LDA run on O2 Sn1 (No. 137) finished: calculated smallest valence-to-conduction band gap at the same k-point = 0.809 eV; vs lab value: O2 Sn1 (tetragonal, P42/mnm): band gap 3.6 eV
PBE run on Ga4 S1 Se3, sheet finished: calculated smallest valence-to-conduction band gap at the same k-point = 2.177 eV
HSEsol run on Mo1 S1 Se1 (No. 187), -1% strain applied along the [11-20] axis finished: calculated smallest valence-to-conduction band gap at the same k-point = 1.483 eV
LDA run on cubic CaSnO3 finished: calculated smallest valence-to-conduction band gap at the same k-point = 3.251 eV
PBE+D3(BJ) run on Ba1 Bi1 F1 S2 (No. 129) (remark: doubtful: the k-points may have missed a band edge, or a crossing of bands) finished: calculated smallest valence-to-conduction band gap at the same k-point = 0.942 eV
HSE06@PBE run on Br4 Hg1 Mg1 (No. 115), at the lattice parameters of MgHgCl4 finished: calculated smallest valence-to-conduction band gap at the same k-point = 2.940 eV
LDA run on Al1 Ga1 In2 N4 (No. 6), under biaxial strain of +3% in the (010) plane, other dimensions fixed finished: calculated smallest valence-to-conduction band gap at the same k-point = 0.411 eV
vdW-DF-C09 run on O6 Sn1 Sr2 Ti1 (No. 225), under 3 GPa finished: calculated smallest valence-to-conduction band gap at the same k-point = 3.294 eV
optB88-vdW run on Mo1 Se4 W1 (No. 12), -1.5% strain applied along the [010] axis finished: calculated smallest valence-to-conduction band gap at the same k-point = 1.201 eV; vs lab value: unstrained Mo1 Se4 W1 (alloy, P63/mmc): smallest direct gap 1.56 eV (optical absorption at room temperature)
GFN1-xTB (tight binding) run on 2H-SiC (P63mc), +0.75% biaxial strain in the (0001) plane finished: calculated smallest valence-to-conduction band gap at the same k-point = 4.252 eV; vs lab value: unstrained SiC (3C, F-43m): smallest direct gap 6.0 eV (298 K)
GFN1-xTB (tight binding) run on Mo1 S3 Se1 W1 (No. 160), biaxial ε∥ = -1.5%, (0001) plane finished: calculated smallest valence-to-conduction band gap at the same k-point = 0.773 eV
PBE run on Hf1 O6 Pb2 Zr1 (No. 225) finished: calculated smallest valence-to-conduction band gap at the same k-point = 2.479 eV
revPBE run on Hg1 S2 Zn1 (No. 156) finished: calculated smallest valence-to-conduction band gap at the same k-point = 0.557 eV
GW (G₀W₀@PBEsol) run on Mg1 O2 Zn1 (No. 156), +3% strain applied along the [11-20] axis finished: calculated smallest valence-to-conduction band gap at the same k-point = 3.434 eV; vs lab value: Mg1 O2 Zn1 (alloy, P63mc): band gap 4.5 eV (film)
r2SCAN+rVV10 run on In3 O6 Sc1 (No. 146), at the lattice parameters of In3GaO6 finished: calculated smallest valence-to-conduction band gap at the same k-point = 3.178 eV
GW (G₀W₀@PBEsol) run on rhombohedral WS2, biaxial ε∥ = -4.5%, (0001) plane finished: calculated smallest valence-to-conduction band gap at the same k-point = 2.526 eV; vs lab value: unstrained WS2 (3R, R3m): smallest direct gap 2.06 eV (77 K, A exciton transition energy, exciton binding not added)
HSE06@PBE run on Ge2SSe, sheet finished: calculated smallest valence-to-conduction band gap at the same k-point = 2.072 eV
PBEsol+D3 run on Mg2SSe (P3m1) finished: calculated smallest valence-to-conduction band gap at the same k-point = 2.849 eV
PBE run on Ge5 Si4 Sn1 (No. 8) finished: calculated smallest valence-to-conduction band gap at the same k-point = 0.525 eV
HSEsol run on spinel Sn2SiN4 finished: calculated smallest valence-to-conduction band gap at the same k-point = 2.761 eV
HSE06@PBE run on Cd2 Hf1 O6 Zr1 (No. 146) finished: calculated smallest valence-to-conduction band gap at the same k-point = 4.069 eV
GLLB-SC run on Ge1 O8 Ti3 (No. 65) finished: calculated smallest valence-to-conduction band gap at the same k-point = 3.417 eV
PBEsol run on In2 N4 Sc1 Y1 (No. 166) finished: calculated smallest valence-to-conduction band gap at the same k-point = 1.297 eV
HSE06@PBE run on S3 Se1 Sn2 (No. 156) finished: calculated smallest valence-to-conduction band gap at the same k-point = 1.931 eV